Calculations on BN (space group Fmm2) (+4.5% biaxial strain in the (010) plane) with DFT (LDA) yield an average volume per atom of 9.5 Å³/atom. In the lab, unstrained BN (F-43m) shows a volume of 5.91 Å³/atom (diffraction).